crystal	space group	system	theory	volume [Å³ per atom]	observed
cubic GaN	-	at 3 gigapascals	PET-MAD-S 1.6 (machine-learned potential)	11.2	GaN (P63mc) at ambient pressure: volume 11.52 Å³/atom (diffraction)
MnZnTiO₄	No. 91	-	PBE+U	11.6	-
CoCu	No. 156	biaxial ε_∥ = -1.5%, (0001) plane	optB88-vdW	11.1	-
Sn₂TiS₃Se₃	No. 156	-	optB88-vdW	24.1	-
K₅TeCl₃	No. 189	-	DFT (LDA)	42.3	-
Al₃B₃N₄As₂	No. 156	at 4.5 gigapascals	PET-OMAD-S+D3(BJ) (machine-learned potential)	10.5	-
WMoZn12	R-3m	-3% biaxial strain in the (0001) plane	PW91	15.4	-
HfZrO4	Pc	-1.5% biaxial strain in the (001) plane	DFT (PBE)	11.7	-